DFT results

* silicon diselenide in Ibam, orthorhombic: PET-MAD-S 1.6+D3(BJ) (machine-learned potential) formation energy -0.5 eV per atom; vs experiment: formation enthalpy = -180 kJ/mol, or -0.61 eV/atom (298 K, thermochemical tables)
* Mg$_2$Hg$_2$STe$_3$ in Pmm2, orthorhombic: PET-MAD-S 1.6 (machine-learned potential) formation energy -0.7 eV per atom
* Ga$_4$Te$_2$SeS, ultrathin sheet: DFT-r2SCAN formation energy -0.6 eV per atom
* Bi2Sb2Se3Te3 in C2/m, sheet, 1 layer: r²SCAN+D4 (remark: doubtful: it includes the strain energy of another functional's geometry) formation energy -0.2 eV per atom
* monoclinic MoWTa2P4 in #8: DFT-PBEsol formation energy -0.8 eV per atom
* NbWS$_2$Se$_2$ in Pm, monoclinic: DFT-PBEsol (remark: doubtful: it includes the strain energy of another functional's geometry) formation energy -0.9 eV per atom
* Ga$_2$TeSe in P-3m1, trigonal: PET-OMAD-S+D3(BJ) (machine-learned potential) formation energy -0.4 eV per atom
* FeSi-type AlPt: DFT-r2SCAN (remark: doubtful: it includes the strain energy of another functional's geometry) formation energy -1.1 eV per atom; vs experiment: formation enthalpy = -47.95 kcal/mol (298 K)
* SrPd$_5$ in P6/mmm, hexagonal: MACE-MPA-0 (machine-learned potential) formation energy -0.4 eV per atom
* Hf$_4$Ta$_3$NbRe$_4$ in P2/m, monoclinic: DFT-PBE formation energy -0.3 eV per atom
* Pb2Cd3HgSe2Te4 in Cm: PET-MAD-S 1.6 (machine-learned potential) formation energy -0.5 eV per atom
* tetragonal Zn2AuCo in #123: DFT-PBE formation energy -0.1 eV per atom
* HfSeTe in P3m1, sheet, 1 layer: optB88-vdW (remark: doubtful: it includes the strain energy of another functional's geometry) formation energy -1.1 eV per atom
* aluminium tantalate in Cmc2$_1$, orthorhombic: WC (remark: doubtful: it includes the strain energy of another functional's geometry) formation energy -2.7 eV per atom
* Lu$_5$Sc$_3$Te in P-62m, hexagonal: DFT-PBE formation energy -0.2 eV per atom
* YSc3Si6N8O6 in Cm: DFT-PBEsol formation energy -2.1 eV per atom